Calculated properties

| crystal | symmetry | case | experiment | theory | remark | result |
|---|---|---|---|---|---|---|
| tin dibromide (SnBr2) | Pnma | -3% strain applied along the [001] axis | unstrained SnBr2 (Pnma): band gap = 3.4 eV (powder, 300 K, diffuse reflectance) | DD-r2SCANH | - | computed minimum direct energy gap 3.624 eV |
| Au7LaO12 | Im-3 | - | - | DFT-LDA | doubtful: it includes the strain energy of another functional's geometry | E_f -0.71 eV atom⁻¹ |